Computed values

SevenNet-l3i5 (machine-learned potential) gives the neutral Ge self-interstitial (Ge_i) in ordered Ba0.5Sr0.5ZnGe [No. 187] (24-atom host supercell, chemical potentials taken from the elemental phases) an energy of formation of 1.01 eV.

HSEsol predicts that ordered In0.5Ga1.5O3 [No. 146] has a calculated E_g of 3.78 eV. In the lab, In0.5Ga1.5O3 (alloy, monoclinic beta-Ga2O3 type (dominant), C2/m) shows a band gap of 4.55 eV (film).

DFT-HSE06 gives a thin film exposing the (010) face of ordered Hf0.5Zr0.5O2 (film thickness ca. 7 Å, Miller indices {100} in the underlying tetragonal lattice, Se substitution at the outermost O positions) (remark: doubtful: the step to a band edge, which was taken from another method's bands, may not hold here) a valence band maximum below the vacuum level of 4.62 eV.

r²SCAN+rVV10 predicts that a neutral missing S atom (v_S) in ordered W0.5Mo0.5S0.5Te1.5 [No. 156] (24-atom host supercell, chemical potentials taken from the elemental phases) has an energy of formation of 4.18 eV.

DFT-PBE gives the (1 1 0) surface of zinc-blende Si0.5Ge0.5 [No. 216] (4.0 Å thick hydrogen-passivated film) a calculated smallest valence-to-conduction band gap at the same k-point of 2.152 eV.

DFT-PBE predicts that a neutral interstitial Cu atom (Cu_i) in ScHF2 [No. 123] (supercell size: 32 atoms) has a net magnetic moment of the simulation cell (spin only) of 0.950 μ_B and a maximum local spin moment of 0.090 μ_B.

rVV10 predicts that Al substituting for In (next to 8 In, 2 Sr and 2 Zr) in SrZrIn6 [P4/mmm] (16.7% Al) has an average DOS within approximately ±0.4 eV of the Fermi level of 0.493 states/eV per atom.

PET-MAD-S 1.6 (machine-learned potential) gives the (1 0 0) surface of TiNiGe [No. 62] (6.2 Å thick layer) a γ_surf of 2.33 J/m².

r²SCAN+rVV10 predicts that a neutral missing Sn atom (v_Sn) in orthorhombic tin selenide [No. 62] (32-atom cell, Se-rich growth conditions) (remark: doubtful: it includes the strain energy of another functional's geometry) has an energy of formation of 1.61 eV.

r²SCAN+rVV10 gives a neutral missing Sb atom (v_Sb) in aluminum antimonide [No. 119] (in-plane strain: +1.6% biaxial, plane: (001), cell size: 54 atoms, μ_Al at the Al-rich limit) (remark: doubtful: it includes the strain energy of another functional's geometry) an energy of formation of 3.56 eV.

PBE+D3(BJ) gives the (1 0 0) surface of Mg3SSeTe [No. 44] (8.5 Å thick layer) a valence band maximum below the vacuum level of 5.53 eV.

DFT-PBEsol gives the (1 0 0) surface of lithium tetrabromoaluminate [No. 65] (12.6 Å thick layer) a valence band maximum below the vacuum level of 6.18 eV.